First-principles data

Task: estimate the MACE-MPA-0 (machine-learned potential) result for Si$_3$Ge$_3$N$_8$ [C2, monoclinic].
Answer: VRH shear modulus G 116.8 GPa, VRH Young's modulus 295.6 GPa, highest phonon frequency at q = 0 for the cell used in the calculation 890.0 1/cm and excess enthalpy over a mechanical mixture of I$\bar{4}$3d Ge$_3$N$_4$ and I$\bar{4}$3d Si$_3$N$_4$ 13.67 meV per atom

Q: What does DFT-PBEsol give for a neutral Li interstitial in stishovite (SiO2) [P42/mnm] (24-atom cell, Si-rich)?
A: The ΔE$_f$ is 4.77 eV.

Task: estimate the DFT-PBE result for the neutral As vacancy ($\mathrm{V_{As}}$) (next to 4 Ga) in AlGa$_2$As$_3$ [I$\bar{4}$m2, tetragonal] (biaxially strained by +1% in the (001) plane, cell of 30 atoms).
Answer: mean radial shift ⟨Δr⟩ of the defect's first neighbours (negative if inward) -0.101 Å and largest displacement of a host atom 0.530 Å

Q: What does DFT-PBE give for Ag$_3$NaI$_4$ [P$\bar{4}$3m, cubic]?
A: The mean atomic volume is 38.4 Å3/atom.

Task: estimate the rSCAN result for Si3Ge [Imm2].
Answer: calculated lowest direct band-gap energy E$_{dir}$ 0.646 eV

Task: estimate the MACE-MPA-0 (machine-learned potential) result for the (001) surface of AlCu$_5$ [P2/m, monoclinic] (12.6 Å thick layer).
Answer: surface formation energy 1.31 J/m²

Q: What does DFT (r2SCAN) give for the (110) surface of WSiO$_4$ [I4$_1$md, tetragonal] (4.3 Å thick layer)?
A: The calculated lowest direct band-gap energy E$_{dir}$ is 0.901 eV.

Q: What does DFT (LDA) give for Cu$_8$Ag$_4$NiCo$_3$ [P3m1, trigonal]?
A: The N(E) within ~0.4 eV of E$_F$ is 0.779 states/eV per atom, the spin polarization near E$_F$ is -50.08 % and the maximum local spin moment is 1.574 μ_B.

Task: estimate the DFT-PBE result for the neutral O vacancy ($\mathrm{V_{O}}$) (next to 6 Mg) in ZnMg$_2$O$_3$ [P$\bar{3}$m1, trigonal] (in-plane biaxial strain of +1.2%, (0001) orientation (pseudocubic {111}), 24-atom simulation cell, elemental phases as reference).
Answer: ΔE$_f$ 6.58 eV

Q: What does PBE+D3(BJ) give for an atomically thin sheet of PtSnTiSe$_6$ [Cm, monoclinic] (1L nanosheet)?
A: The formation energy per atom is -0.47 eV atom⁻¹.

Experimentally, AlAgTe2 (I-42d) has a band gap of 2.27 eV (300 K, room-temperature measurement quoted from Tell et al.).
Q: What does HSE06@PBE give for AlAgTe$_2$ [I$\bar{4}$2d, tetragonal]?
A: The calculated energy band gap is 2.15 eV.

Task: estimate the DFT-PBEsol result for the (10$\bar{1}$1) surface of FeNi [R$\bar{3}$m, rhombohedral] (6.4 Å thick layer).
Answer: surface formation energy 2.58 J/m²

Q: What does PBE+D3(BJ) give for an atomically thin sheet of β-InSe (number of layers: 2)?
A: The avg. NN distance r$_{NN}$ is 2.662 Å, the thickness d from the bottommost to the topmost atom is 13.77 Å and the mean interlayer spacing ⟨d⟩ is 8.388 Å.

Task: estimate the SevenNet-0+D3(BJ) (machine-learned potential) result for a neutral F vacancy (next to 4 Cs and 2 K) in CsKF2 [P4/mmm] (32-atom cell, from the pure elements).
Answer: ΔE$_f$ 3.73 eV

Task: estimate the PBE+D3(BJ) result for an atomically thin sheet of GaTe [R3m, rhombohedral] (1L nanosheet).
Answer: EA 3.79 eV

Task: estimate the r2SCAN+D4 result for the (110) surface of alpha-ThSi2-type SrSi$_2$ (14.0 Å thick layer).
Answer: N(E) within ~0.2 eV of E$_F$ 0.320 states/eV per atom

Task: estimate the RPBE result for the (11-20) surface of ZnLa2P2Te [P-6m2] (6.9 Å film).
Answer: E$_{vac}$ − E$_{VBM}$ 3.74 eV

Task: estimate the DFT-PBEsol result for TiS [P$\bar{6}$m2, hexagonal] (remark: doubtful).
Answer: N(E) within ~0.2 eV of E$_F$ 0.189 states/eV per atom

Task: estimate the DFT (LDA) result for Na$_2$SbPN$_4$ [I$\bar{4}$, tetragonal].
Answer: excess enthalpy over a mechanical mixture of I$\bar{4}$2d NaPN$_2$ and I$\bar{4}$2d NaSbN$_2$ 9.496 meV per atom, m$_h$* (harmonic average over directions) 1.570 m₀, VRH shear modulus G 49.60 GPa, VRH Young's modulus 126.9 GPa, highest phonon frequency at q = 0 for the cell used in the calculation 894.4 1/cm and Poisson's ratio (Hill) 0.279

Task: estimate the DFT-PBE result for the neutral Al vacancy ($\mathrm{V_{Al}}$) (site 1 of 2) in AlGaAs$_2$ [P3m1, trigonal] (32-atom supercell at +2.4% equibiaxial strain parallel to (0001), pure elements as reservoirs).
Answer: ΔE$_f$ 3.62 eV

Task: estimate the DFT-PBEsol result for a Zn substitutional on Fe ($\mathrm{Zn_{Fe}}$) (next to 8 Fe) in CoFe$_7$ [Im$\bar{3}$m, cubic] (dopant: Zn, 7.14%).
Answer: spin polarization near E$_F$ -2.12 %, net magnetic moment of the simulation cell (spin only) 34.15 μ_B and maximum local spin moment 2.464 μ_B

Experiment gives the (001) surface of TiC (Fm-3m) a work function of 3.8 eV ((001) face, experiment quoted from Oshima et al.).
Q: What does DFT (LDA) give for the (001) surface of rock-salt TiC [Fm-3m] (8.6 Å film)?
A: The E$_{vac}$ − E$_F$ is 4.78 eV.

Task: estimate the hybrid DFT (HSE06) result for In4SbAs3 [P-43m].
Answer: calculated energy band gap 0.00 eV

Task: estimate the DFT-PBEsol result for In2Bi [P63/mmc].
Answer: N(E) within ~0.2 eV of E$_F$ 0.398 states/eV per atom